Calculated properties

GGA-PBEsol predicts that ordered Ga0.6Al0.4P(11-20) surface (R3m) (3.9 Å film) has a conduction band minimum below the vacuum level of 3.81 eV.
GGA-PBE gives the (100) surface of BaMgGe (P4/nmm) (4.6 Å film) a conduction band minimum below the vacuum level of 1.76 eV.
HSE06@PBE gives a nanosheet of Ge1 Se1 Sn1 Te1 (Pm) (2 layers) (remark: doubtful) a conduction band minimum below the vacuum level of 3.29 eV.
GGA-PBEsol predicts that the (11-20) surface of hexagonal La2O3 (P-3m1) (7.8 Å film) has a conduction band minimum below the vacuum level of 1.21 eV. Experimentally, La2O3 (P-3m1) has an electron affinity of 1.9 eV.
GGA-PBEsol gives the (110) surface of chalcopyrite AgInS2 (I-42d) (8.2 Å film) a conduction band minimum below the vacuum level of 4.62 eV.
GGA-PBE predicts that a (110) film of InAs (about 9 Å thick, with Sb for the outermost As) has a conduction band minimum below the vacuum level of 3.92 eV.
HSE predicts that B3 AlP(110) surface (7.7 Å film) has a conduction band minimum below the vacuum level of 4.18 eV.
GGA-PBE predicts that C1 Si5(11-20) surface (P3m1) (3.6 Å film) has a conduction band minimum below the vacuum level of 4.41 eV.
PBE+D3 gives the (10-10) surface of wurtzite InN (P63mc) (9.2 Å film) a conduction band minimum below the vacuum level of 4.66 eV. Experiment gives InN (P63mc) an electron affinity of 5.8 eV.
GGA-PBE gives a nanosheet of S4 Se2 W3 (remark: doubtful) a conduction band minimum below the vacuum level of 4.03 eV.
PBE+D3(BJ) predicts that a nanosheet of Bi1 Sb3 Te6 (Cm) (1 layer) has a conduction band minimum below the vacuum level of 3.95 eV.
optB88-vdW predicts that a nanosheet of B1 N1 (Fmm2) (1 layer) has a conduction band minimum below the vacuum level of 1.26 eV. When B1 N1 (cubic, F-43m) is measured, the electron affinity is -0.3 eV.
PBE+D3(BJ) gives a nanosheet of epsilon-InSe (P-6m2) (2 layers) a conduction band minimum below the vacuum level of 4.61 eV. In the lab, InSe (layered, R3m) shows an electron affinity of 4.45 eV (few layers).
GGA-PBEsol gives Ga2 N1 P1(11-20) surface (P3m1) (5.3 Å film) a conduction band minimum below the vacuum level of 4.40 eV.
r²SCAN+D3(BJ) gives a nanosheet of Cd1 Cl2 (R-3m) (3 layers) a conduction band minimum below the vacuum level of 3.98 eV.
GGA-PBE gives tetragonal SiS2(110) surface (I-42d) (9.5 Å film) a conduction band minimum below the vacuum level of 4.31 eV.
LDA predicts that a nanosheet of Bi1 Sb3 Se2 Te4 (Cm) (2 layers) has a conduction band minimum below the vacuum level of 4.73 eV.
revPBE+D3(BJ) gives rutile SnO2(001) surface (9.7 Å film) a conduction band minimum below the vacuum level of 6.16 eV. As measured, SnO2 (P42/mnm) has an electron affinity of 4.8 eV.
PBEsol+D3 gives ordered Sb2Se1.5Te1.5(010) surface (C2/m) (4.1 Å film) a conduction band minimum below the vacuum level of 3.29 eV.
GGA-PBEsol gives C1 Ge1 Si4(11-20) surface (P3m1) (3.6 Å film) a conduction band minimum below the vacuum level of 4.43 eV.
HSE predicts that the (11-20) surface of Mg4TeSe3 (R3m) (10.8 Å film) has a conduction band minimum below the vacuum level of 3.25 eV.
PBE+D3 gives Ge1 N2 Zn1(11-20) surface (R3m) (6.4 Å film) a conduction band minimum below the vacuum level of 4.66 eV.
r²SCAN predicts that 2H-SiC(11-20) surface (6.2 Å film, hydrogen-capped) has a conduction band minimum below the vacuum level of 1.63 eV.
LDA gives a nanosheet of O1 Pb1 a conduction band minimum below the vacuum level of 2.43 eV.